1. B20 PtAl(001), 9.8-Å-thick slab: r²SCAN work function φ 4.54 eV
2. LiAg2Al (Fm-3m): GGA-PBE (remark: doubtful) DOS within ~0.4 eV of EF 0.299 states/eV per atom
3. Sn2GeSiO8 (C2): GGA-PBE formation energy -1.76 eV/atom
4. Mg3P2 (magnesium phosphide) (P-3m1), (11-20) slab, 12.4-Å-thick slab: vdW-DF-cx theoretical Eg^dir 1.052 eV [lab value: bulk Mg3P2 (Ia-3): band gap = 1.6 eV (approximate value)]
5. Ga6PAs5 (P3m1), neutral arsenic vacancy (VAs) (site 3 of 5), 36-site supercell: GGA-PBEsol (remark: doubtful) M_tot per cell 0.249 Bohr magnetons, largest single-site spin moment (m_max) 0.028 Bohr magnetons
6. LiMg2Ag(110) (Fm-3m), 7.1-Å-thick slab: GGA-PBEsol (remark: doubtful: it includes the strain energy of another functional's geometry) surface energy γ 0.96 J m-2
7. BiInBr6, neutral bismuth vacancy (VBi) in a sheet, +2.4% in-plane biaxial strain, 32-atom supercell, referenced to the pure elements: PBE+D3 formation enthalpy 5.34 eV
8. In2AlGaO6 (R3): LDA formation energy -2.22 eV/atom
9. InAlO3(11-20) (R3m), 4.9-Å-thick slab: HSE06@PBE electron affinity 4.59 eV
10. Ta2WSi6 (C222): PET-OMAD-S (machine-learned potential) mean atomic volume 14.0 Å3/atom
11. ZrMoN2 (P-6m2), neutral zirconium on the molybdenum site (ZrMo), 36-site supercell: PW91 DOS within ~0.4 eV of EF 0.250 states/eV per atom
12. Ga3AlAs3Sb (Amm2), mercury at the aluminum position (HgAl), site fraction 1/4: r²SCAN cell parameter a 4.065 angstrom, lattice constant b 8.236 angstrom, unit-cell edge length c 11.72 angstrom, mean distance between the dopant and its 4 nearest neighbours 2.641 angstrom, lattice volume change on a per-atom basis 1.060 %
13. stishovite (SiO2) (P42/mnm): HSE06@PBE theoretical largest energy gap near the Fermi level 7.520 eV, theoretical gap between the highest occupied and lowest unoccupied levels 7.520 eV [lab value: optical gap = 8.75 eV (single crystal, 290 K, optical absorption threshold)]
14. PdCrO2 (C2/m), neutral interstitial boron atom (B_i), vs. pure elements, 32 atoms/cell: GGA-PBE (remark: doubtful: it includes the strain energy of another functional's geometry) formation enthalpy 2.27 eV
15. Sb2NbVO10 (Pm): GGA-PBE (remark: doubtful) conduction-band effective mass 0.62 m_e
16. ZnO (zinc oxide), (10-10) slab, ~11 Å thick: HSE06@PBE theoretical Eg^dir 2.506 eV